{"compound": "Mn₅SbO₁₂", "space_group": "C2/m", "method": "PBE+D3(BJ)", "volume [Å³ per atom]": 11}
{"compound": "FeMnSbO6", "space_group": "P42nm", "method": "r2SCAN meta-GGA", "highest spin moment of any atom [Bohr magnetons]": 4.120}
{"compound": "Sn₂Ge₅Si₅", "space_group": "P3m1", "method": "GFN1-xTB (tight binding)", "minimum optical phonon frequency ω_min at the Γ point (imaginary modes negative) [1/cm]": 22.85}
{"compound": "ScAlO₃", "space_group": "R32", "system": "R3 ordering, 29% unlike pairs", "method": "DFT (PBEsol)", "formation enthalpy [eV/atom]": -3.3}
{"compound": "Fe₂Pt", "space_group": "I4/mmm", "method": "DFT (PBEsol)", "formation enthalpy [eV/atom]": -0.1}
{"compound": "FeTe", "space_group": "P63/mmc", "method": "r2SCAN meta-GGA", "formation enthalpy [eV/atom]": 0.1}
{"compound": "open-framework Si (Si24)", "method": "DFT-LDA", "speed of sound (shear waves, polycrystal) [km/s]": 4.640, "θD^el [K]": 554.7, "observed": "Si (Fd-3m): transverse speed of sound 5.5 km/s, Debye temperature 645 K (compiled low-temperature limit)"}
{"compound": "RuOS", "space_group": "Cmmm", "method": "DFT (PBE)", "formation enthalpy [eV/atom]": -0.5}